{"formula": "TiSe2", "sg": "P42/mnm, #136", "measured": "TiSe2 (1T, normal (undistorted) phase, P-3m1): band gap = 0.08 eV (single crystal, ARPES)", "xc": "DFT (r2SCAN)", "computed bandgap energy [eV]": 0.00}
{"formula": "Ti2Si2TeSe", "sg": "P4mm, #99", "xc": "sX-LDA", "computed bandgap energy [eV]": 0.00}
{"formula": "NbFr2OF5", "sg": "I4mm, #107", "case": "[100] axis strained uniaxially by -1.5%", "xc": "DFT (r2SCAN)", "V/N [Å3/atom]": 22.9}
{"formula": "PtNiV6", "sg": "Pm-3, #200", "xc": "PET-OMat-S (machine-learned potential)", "remark": "without LO-TO splitting", "highest Γ-point phonon frequency [cm⁻¹]": 334}
{"formula": "SnPb3S2Se2", "sg": "Cmmm, #65", "xc": "r²SCAN+SOC", "E_f [eV/atom]": -0.52}
{"formula": "Nb4C2SnS", "sg": "P-6m2, #187", "xc": "hybrid DFT (HSE06)", "electronic DOS in a window of about ±0.2 eV centered on the Fermi energy [states/eV per atom]": 0.308}
{"formula": "RuBiSe", "sg": "P21/c", "xc": "SCAN", "computed bandgap energy [eV]": 0.48}
{"formula": "InAgSe2", "sg": "R-3m, #166", "case": "[1-100] axis strained uniaxially by -0.75%", "xc": "PET-OMAD-S (machine-learned potential)", "frequency of the lowest Γ-point optical mode (negative values denote imaginary frequencies) [cm⁻¹]": 63.80}